{"compound": "tetragonal Ba2SnTiO6", "space_group": "P4mm", "system": "[001], [100] shear strain component = +1.5%", "method": "r²SCAN", "remark": "doubtful", "directionally averaged hole effective mass (harmonic mean) [m0]": 1.159}
{"compound": "trigonal LaYIn2O6", "space_group": "P3m1", "method": "GW (G0W0 from PBE)", "calculated direct band gap [eV]": 2.614}
{"compound": "orthorhombic KFeHf2O6", "space_group": "Amm2", "method": "TPSS", "remark": "doubtful: it includes the strain energy of another functional's geometry", "E_form [eV/atom]": -2.50}
{"compound": "trigonal ZrSiCSn", "space_group": "P3m1", "method": "LAK", "calculated bandgap [eV]": 0.00}
{"compound": "purple plague (AuAl2)", "space_group": "Fm-3m", "system": "+1.6% uniaxial strain along [001]", "method": "PET-OMat-S (machine-learned potential)", "strain energy Es [meV per atom]": -0.207, "σ (uniaxial, tension positive) [GPa]": -0.214}
{"compound": "orthorhombic IrAl", "space_group": "Pnma", "method": "r²SCAN", "density ρ [g/cm^3]": 12.51, "mean nearest-neighbour distance [angstrom]": 2.533, "unit-cell parameter a [angstrom]": 6.148, "unit-cell edge length b [angstrom]": 2.916, "c [angstrom]": 6.490, "Al-site bond length averaged over the 8 nearest neighbours [angstrom]": 2.598, "lab value": "IrAl (Pm-3m): density 13.709 g/cm³ (X-ray)"}
{"compound": "monoclinic MoVW2Se8", "space_group": "P2/m", "method": "GGA-PBE", "N(E) within ~0.4 eV of EF [states/eV per atom]": 0.451}
{"compound": "hexagonal BN (boron nitride)", "space_group": "P-6m2", "system": "biaxially strained by -2.4% in the (0001) plane", "method": "r2SCAN+rVV10", "volume per atom [Å³/atom]": 8.3, "lab value": "unstrained BN (F-43m): volume 5.91 Å³/atom (diffraction)"}
{"compound": "trigonal AlInGa2O6", "space_group": "P-3m1", "system": "biaxially strained by +1% in the (0001) plane", "method": "HSE", "calculated bandgap [eV]": 3.81}
{"compound": "tetragonal Pb2SSe", "space_group": "P4/mmm", "method": "GGA-PBEsol", "remark": "without LO-TO splitting", "highest Γ-point phonon frequency [cm^-1]": 105}
{"compound": "Pb2SnS2Se", "space_group": "Imm2", "system": "+2% uniaxial strain along [100]", "method": "DFT-LDA", "volume per atom [Å³/atom]": 25.1}
{"compound": "trigonal MgZnTe2", "space_group": "P3m1", "system": "(11-20)-plane biaxial strain: +4.5%, cell clamped out of plane", "method": "GGA-PBEsol", "remark": "doubtful", "relative permittivity εr (electronic contribution, averaged over directions)": 7.455, "directionally averaged long-wavelength refractive index": 2.731}